Simulation summary

Crystal, Space group, Case, Theory, Remark, Result, experimental value
hexagonal chromium(II) sulfide, #194, -, vdW-DF-cx, not the ground state, mean Fermi velocity ⟨v_F⟩ 3.355 10⁵ m/s; spin polarisation in the vicinity of the Fermi level -4.47 %; highest spin magnetic moment among all atomic sites 2.542 μ_B, "CrS (monoclinic, C2/c): ordered moment = 3.4 μB (for Cr, neutron diffraction)"
rhombohedral ScNi₂TaO₆, #146, -, PET-OMat-S (machine-learned potential), -, bulk modulus 172 GPa, -
hexagonal MgSnSSe, #186, on the lattice of CdSnSSe, rev-vdW-DF2, -, median energy of optical transitions 3.977 eV, -
Heusler MnCo2Si, Fm-3m, +1% biaxial strain in the (111) plane, r2SCAN, -, cell volume per atom 11 Å^3/atom, unstrained MnCo2Si (Fm-3m): volume = 11.09 Å³/atom (diffraction)
tetragonal CdGeS₂, #123, -, PET-OMat-S (machine-learned potential), -, formation energy -0.4 eV atom⁻¹, -
chalcopyrite lithium indium telluride, #122, -, r2SCAN, -, theoretical density 4.687 g cm⁻³; average distance from each atom to its closest neighbor 2.779 Å; lattice parameter along the a axis 6.492 Å; c lattice constant 12.67 Å; mean distance d_avg of the 4 nearest atoms from the Li site 2.769 Å, "density = 4.87 g/cm³ (tetragonal), a = 6.398, c = 12.46 Å"
orthorhombic ordered Zn₀.₁₂₅Cd₀.₈₇₅Se₀.₁₂₅Te₀.₈₇₅, #25, -, HSE06, -, calculated bandgap 1.4 eV, -
monoclinic Hf₂ZrO, #9, -0.5% biaxial strain in the (001) plane, HISS, -, cell volume per atom 17 Å^3/atom, -
rhombohedral PtCoNi₂Si₈, #166, at 6 GPa, PBEsol, -, cell volume per atom 13 Å^3/atom, -
trigonal Hf₃Ta₂CrN₆, #156, -, sX-LDA, -, calculated bandgap 0.0 eV, -
UGa, Cmmm, started as Cmcm, PBEsol, -, spin polarisation in the vicinity of the Fermi level 3.97 %; structural energy difference relative to the Cmmm form 3.12 meV atom⁻¹, -
orthorhombic IrSBr, #59, -, LDA (VWN), -, calculated bandgap 0.0 eV, -
NiMgAs, F-43m, on the lattice of NiZnAs, AM05, -, magnetic moment 0.0 Bohr magnetons per atom, -
trigonal Be₃Zn₃S₄Te₂, #156, "+1.5% biaxial strain in the (0001) plane, other dimensions held", PET-OMat-S (machine-learned potential), -, E_strained − E_unstrained 4.210 meV atom⁻¹; avg. in-plane stress (+ = tension) 2.177 GPa, -
rhombohedral ordered InAl₀.₅Ga₀.₅Se₃, #160, -0.75% uniaxial strain along [11-20], rev-vdW-DF2, -, cell volume per atom 26 Å^3/atom, -
orthorhombic NpPt, #63, -, PBEsol, without LO-TO splitting, highest Γ-point phonon frequency 132 cm^-1, -